First-principles data

When SrCuScF6 in P4mm is calculated with r²SCAN, the mean atomic volume is 15 Å³/atom.
When TiFe2Zn in Fm-3m is calculated with r²SCAN, the mean atomic volume is 13 Å³/atom.
We ran r²SCAN on ScTaN2 in P6_3/mmc and found that its mean atomic volume is 11 Å³/atom.
When AuTl2 in P4/nmm (without spin polarization) is calculated with r²SCAN, the mean atomic volume is 26 Å³/atom. As measured, AuTl2 (I4/mcm) has a volume of 24.60 Å³/atom (diffraction).
When Mn2TiO6 in P4_2/mnm is calculated with HSE06, the mean atomic volume is 10 Å³/atom.
We ran r²SCAN on NaAlTe2 in P3_121 and found that its mean atomic volume is 33 Å³/atom.
We ran r2SCAN+U on Sr4NiO5 in Cmcm and found that its mean atomic volume is 16 Å³/atom.
When Ni2Zr(CN2)N2 in C2/m is calculated with r2SCAN+rVV10, the mean atomic volume is 11 Å³/atom.
We ran r2SCAN+U on Hf2GeO6 in P2_12_12_1 and found that its mean atomic volume is 11 Å³/atom.
When Ta4Nb2O15 in C2/m is calculated with r²SCAN, the mean atomic volume is 14 Å³/atom.
We ran r2SCAN+rVV10 on NaRh2NbO6 in Pnma and found that its mean atomic volume is 11 Å³/atom.
We ran r2SCAN+U on Ti2Nb6O11 in C2/m and found that its mean atomic volume is 12 Å³/atom.
When Sc2InN2 in I4/mmm is calculated with r²SCAN, the mean atomic volume is 15 Å³/atom.
When CaCu3O4 in Pm-3n is calculated with HSE06, the mean atomic volume is 11 Å³/atom.
When Fe7CoAlSn in R3m is calculated with r²SCAN, the mean atomic volume is 13 Å³/atom.
We ran r²SCAN on NbIn2Sn in P-1 (without spin polarization) and found that its mean atomic volume is 24 Å³/atom.